Simulation summary

- SiSe2 in Ibam: GW (G₀W₀@PBE) computed direct band gap 3.137 eV
- KNaVNbO6 in Pmmm: rSCAN computed direct band gap 0.800 eV
- Ge<sub>2</sub>TiV in Pmmm: r2SCAN V/N 15 Å³/atom
- Li2TaPO6 in P4/m: PBE (remark: doubtful) hole eff. mass (directional harmonic avg.) 2.286 m_e
- Ge<sub>3</sub>N<sub>8</sub>Si<sub>3</sub> in Pm, (001) plane strained biaxially by +1%, remaining dimensions unchanged: CHGNet 0.3.0 (machine-learned potential) strain-induced change in total energy 2.854 meV/atom, mean biaxial stress (tension positive) 3.888 GPa
- TiW2NbC4 in Pmm2, no. 25: SCAN V/N 11 Å³/atom
- C<sub>8</sub>Nb<sub>7</sub>Ta in Fmm2: PBEsol density of electronic states g(E) within roughly 0.4 eV on either side of the Fermi level 0.742 states/eV per atom
- AlBN<sub>2</sub> in P3m1, pressure: 4.5 GPa: PBEsol (remark: doubtful) density of electronic states g(E) within roughly 0.4 eV on either side of the Fermi level 0.257 states/eV per atom
- N<sub>2</sub>Te in P6<sub>3</sub>/mmc, cell parameters taken from WN<sub>2</sub>: PBEsol (remark: without LO-TO splitting) highest-frequency Γ mode without LO–TO splitting 1472 1/cm
- AgIn in P-6m2: PBEsol (remark: without LO-TO splitting) highest-frequency Γ mode without LO–TO splitting 157 1/cm
- C<sub>7</sub>GeSi<sub>8</sub> in Pm, [010] axis strained uniaxially by +0.75%: PET-OMAD-S (machine-learned potential) V/N 11 Å³/atom
- rock-salt vanadium monocarbide: LDA (remark: without LO-TO splitting) highest-frequency Γ mode without LO–TO splitting 586 1/cm
- barium magnesium niobate (Ba<sub>3</sub>MgNb<sub>2</sub>O<sub>9</sub>) in P-3m1, [0001] axis strained uniaxially by -2.4%: r2SCAN unit cell dimension a 5.813 Å, c 6.925 Å, mass per unit volume 6.278 g/cc, mean nearest-neighbour distance 2.152 Å, min. Nb–1NN distance 1.921 Å, d<sub>max</sub> from Nb to its first coordination shell 2.090 Å; vs measured: unstrained Ba3MgNb2O9 (P-3m1): a = 5.774, c = 7.087 Å (diffraction); unstrained Ba3MgNb2O9 (perovskite, P-3m1): density = 6.211 g/cm³ (theoretical density from lattice constants)
- iron phosphorus trisulfide (FePS<sub>3</sub>) in C2/m, (001) biaxial strain, ε = +2.25%: r²SCAN+rVV10 maximum site-projected spin moment 3.534 μB; vs measured: unstrained FePS3 (monoclinic layered, C2/m): ordered moment = 4.52 μB (single crystal, for Fe, 2 K, single-crystal neutron diffraction)
- In5Al2P2As5 in R3m, +2% uniaxial strain along [0001]: PBEsol average Poisson strain -0.437 %
- scheelite-type lead(II) tungstate in I4<sub>1</sub>/a, pressure: 6 GPa: r2SCAN V/N 14 Å³/atom; vs measured: PbWO4 (I41/a) at ambient pressure: volume = 15.28 Å³/atom (diffraction)